Q: What does DFT-r2SCAN give for Mn$_2$Ni$_3$RuGa$_2$ [R3m]?
A: The average volume per atom is 12 Å³/atom.

In the lab, Y6FeSb2 (P-62m) shows a volume of 26.85 Å³/atom (diffraction).
Q: What does DFT-r2SCAN give for Y$_6$FeSb$_2$ [Pmm2]?
A: The average volume per atom is 28 Å³/atom.

Q: What does r2SCAN+U give for Sr2GaO3Cl [P4/nmm] (no spin)?
A: The average volume per atom is 16 Å³/atom.

Task: estimate the DFT-PBEsol result for NdPt$_3$Si$_2$ [Imma].
Answer: average volume per atom 17 Å³/atom

Task: estimate the DFT-r2SCAN result for BaHgBiF [P4/nmm].
Answer: average volume per atom 27 Å³/atom

Task: estimate the DFT-r2SCAN result for NaV$_3$C$_2$O$_2$ [P6$_3$/mmc].
Answer: average volume per atom 10 Å³/atom

Q: What does DFT-r2SCAN give for LuTaFe4 [F-43m]?
A: The average volume per atom is 14 Å³/atom.

Q: What does DFT-r2SCAN give for Fe$_3$Rh$_7$ [Cmmm]?
A: The average volume per atom is 13 Å³/atom.

Q: What does DFT-r2SCAN give for MgMn$_5$As$_4$ [P-3m1]?
A: The average volume per atom is 19 Å³/atom.

Q: What does r2SCAN+D3 give for MgZn(OH)$_4$ [Pm]?
A: The average volume per atom is 8 Å³/atom.

Task: estimate the r2SCANh result for CsAgCoF$_6$ [C2/c].
Answer: average volume per atom 17 Å³/atom

Task: estimate the DFT (LDA) result for LiCuNbO4 [C2/c].
Answer: average volume per atom 11 Å³/atom

Task: estimate the DFT-PBE result for MgCrO2 [P2/c].
Answer: average volume per atom 10 Å³/atom

Task: estimate the DFT-HSE06 result for RaSrMo$_2$O$_8$ [P-3m1].
Answer: average volume per atom 21 Å³/atom

Q: What does DFT-PBE give for Lu(CN$_2$)Cl [Cmmm]?
A: The average volume per atom is 20 Å³/atom.

Q: What does DFT-HSE06 give for SrLaCuO$_4$ [I4mm]?
A: The average volume per atom is 13 Å³/atom.

Q: What does r2SCAN+rVV10 give for IrTcCl$_6$ [P-31m]?
A: The average volume per atom is 24 Å³/atom.

Task: estimate the r2SCAN+rVV10 result for Zn$_2$TeS [Pmc2$_1$].
Answer: average volume per atom 23 Å³/atom

Task: estimate the DFT-r2SCAN result for LiZnF$_3$ [Pnma].
Answer: average volume per atom 10 Å³/atom

Q: What does r2SCAN+D4 give for thiocyanogen [C2/c]?
A: The average volume per atom is 19 Å³/atom.

Q: What does HSEsol give for TlAlTe$_2$ [I4/mcm]?
A: The average volume per atom is 30 Å³/atom.

Task: estimate the DFT-r2SCAN result for La$_6$In$_2$ON [Fm-3m].
Answer: average volume per atom 27 Å³/atom

Task: estimate the DFT-PBE result for NaBaInP$_2$ [P2$_1$/c].
Answer: average volume per atom 28 Å³/atom

Task: estimate the DFT-r2SCAN result for ScPt$_2$In [Fm-3m].
Answer: average volume per atom 18 Å³/atom